Computed values

Cu<sub>2</sub>ZnSiSe<sub>2</sub>Te<sub>2</sub> [Fmm2], uniaxially strained by -1% along [001] / PET-OMAD-S (machine-learned potential) / lowest optical phonon at the zone centre (negative if imaginary): 52.39 cm⁻¹
CO<sub>2</sub> [R-3m], at p = 3 GPa / PBEsol+D3(BJ) / lowest optical phonon at the zone centre (negative if imaginary): 215.2 cm⁻¹
CaMg<sub>2</sub>Se<sub>3</sub> [P-3m1] / GGA-PBEsol / lowest optical phonon at the zone centre (negative if imaginary): 85.16 cm⁻¹ / mean electronic relative permittivity: 6.440 / long-wavelength refractive index (mean over directions): 2.538 / birefringence (extraordinary less ordinary index): 0.009
TlScF<sub>6</sub> [R-3] / r²SCAN / lowest optical phonon at the zone centre (negative if imaginary): 106.0 cm⁻¹
HfMnPdRh [F-43m] / GGA-PBEsol / lowest optical phonon at the zone centre (negative if imaginary): 123.0 cm⁻¹
In<sub>5</sub>N<sub>2</sub>As<sub>3</sub> [Imm2] / r²SCAN / lowest optical phonon at the zone centre (negative if imaginary): 47.16 cm⁻¹
CaYIrRh<sub>3</sub> [R3m], sheared by +2.4% between the [0001] and [1-100] axes / CHGNet 0.3.0 (machine-learned potential) / lowest optical phonon at the zone centre (negative if imaginary): 60.94 cm⁻¹
infinite-layer LaNiO<sub>2</sub>, -3% (100) biaxial strain / HSE (remark: doubtful) / lowest optical phonon at the zone centre (negative if imaginary): -106.6 cm⁻¹
AlP [P42/mnm], on the lattice of AlAs / GGA-PBEsol / lowest optical phonon at the zone centre (negative if imaginary): 76.34 cm⁻¹
HfZrMoRh [P4mm], at p = 9 GPa / PET-OMat-S (machine-learned potential) / lowest optical phonon at the zone centre (negative if imaginary): 99.35 cm⁻¹
ZnTiO3 [Pnma] / r²SCAN / lowest optical phonon at the zone centre (negative if imaginary): -102.2 cm⁻¹ / mean electronic relative permittivity: 6.440 / long-wavelength refractive index (mean over directions): 2.538
MgTi<sub>2</sub>Au<sub>3</sub> [P4/mmm] / GGA-PBEsol / lowest optical phonon at the zone centre (negative if imaginary): 58.67 cm⁻¹
B1 CdSe, +2% (001) biaxial strain / HSE12 / lowest optical phonon at the zone centre (negative if imaginary): 39.92 cm⁻¹
YScO<sub>2</sub>H<sub>2</sub> [P-4m2] / MACE-MPA-0 (machine-learned potential) / lowest optical phonon at the zone centre (negative if imaginary): 112.3 cm⁻¹
Mg4ZnGa [P4/mmm] / SevenNet-0 (machine-learned potential) / lowest optical phonon at the zone centre (negative if imaginary): 53.74 cm⁻¹
CuGa<sub>2</sub>AsS<sub>2</sub> [I-4m2] / r²SCAN / lowest optical phonon at the zone centre (negative if imaginary): 73.36 cm⁻¹ / mean lattice thermal conductivity at 300 K: 10.45 W/(m K) / lattice thermal conductivity across the c axis at 300 K: 11.66 W/(m K) / mean lattice thermal conductivity at 300 K with a single isotope of each element: 10.53 W/(m K)
VMo<sub>3</sub> [Fm-3m] / PET-OMat-S (machine-learned potential) / lowest optical phonon at the zone centre (negative if imaginary): 214.9 cm⁻¹
TaP [I4<sub>1</sub>md], -2.4% strain along the [110] axis, no transverse cell relaxation / r²SCAN / lowest optical phonon at the zone centre (negative if imaginary): 144.8 cm⁻¹
V<sub>3</sub>Si<sub>2</sub> [P4/mbm] / HSE / lowest optical phonon at the zone centre (negative if imaginary): -182.2 cm⁻¹
AgZnScSe3 [Cm] / r²SCAN / lowest optical phonon at the zone centre (negative if imaginary): 33.99 cm⁻¹
La<sub>2</sub>AgSi [Fm-3m] / MACE-MPA-0 (machine-learned potential) / lowest optical phonon at the zone centre (negative if imaginary): 63.89 cm⁻¹
W<sub>2</sub>Ru [Cmmm] / GGA-PBEsol / lowest optical phonon at the zone centre (negative if imaginary): -50.52 cm⁻¹
Sc2Co3Ga [R-3m], -1% uniaxial strain along [1-100] / r²SCAN / lowest optical phonon at the zone centre (negative if imaginary): 84.64 cm⁻¹
WO<sub>2</sub> [Fm-3m] / DFT-LDA / lowest optical phonon at the zone centre (negative if imaginary): 116.7 cm⁻¹
O3-NaCoO<sub>2</sub>, +1% (0001) biaxial strain / GGA-PBEsol / lowest optical phonon at the zone centre (negative if imaginary): 195.4 cm⁻¹ / mean lattice thermal conductivity at 300 K: 33.41 W/(m K) / lattice thermal conductivity across the c axis at 300 K: 43.96 W/(m K) / lattice thermal conductivity along the c axis at 300 K: 12.30 W/(m K) / mean lattice thermal conductivity at 300 K with a single isotope of each element: 33.43 W/(m K); vs expt.: unstrained NaCoO2 (R-3m): thermal conductivity = 37 W/(m K) (in the basal plane, 300 K)
Fe<sub>5</sub>SiAs [P4/mmm], -3% biaxial strain parallel to (001), zero out-of-plane strain / GGA-PBEsol / lowest optical phonon at the zone centre (negative if imaginary): 125.2 cm⁻¹
Hf<sub>2</sub>ZrN [Cmmm], uniaxially strained by -1.2% along [010] / GGA-PBEsol / lowest optical phonon at the zone centre (negative if imaginary): 121.0 cm⁻¹
NaLi<sub>2</sub>YAs<sub>2</sub> [P-3m1] / GGA-PBEsol / lowest optical phonon at the zone centre (negative if imaginary): 117.3 cm⁻¹
SrSn<sub>2</sub>Ge<sub>2</sub> [P-3m1] / GGA-PBEsol / lowest optical phonon at the zone centre (negative if imaginary): 71.53 cm⁻¹ / resistivity from phonons at 300 K (in the basal plane): 21.99 μΩ cm / resistivity from phonons at 300 K (along c): 157.9 μΩ cm / electron-phonon coupling constant λ: 0.403 / electrons' mean free path at 300 K: 8.721 nm
MgPb<sub>3</sub>Sn<sub>2</sub>Se<sub>6</sub> [P3m1] / r²SCAN / lowest optical phonon at the zone centre (negative if imaginary): 20.36 cm⁻¹
Sn3SiGe4 [Cm], -3% uniaxial strain along [001] / GGA-PBEsol / lowest optical phonon at the zone centre (negative if imaginary): 25.15 cm⁻¹
CaZn7O8 [P3m1], +1.5% biaxial strain in the (10-10) plane / r²SCAN / lowest optical phonon at the zone centre (negative if imaginary): 84.08 cm⁻¹ / mean electronic relative permittivity: 4.178 / long-wavelength refractive index (mean over directions): 2.044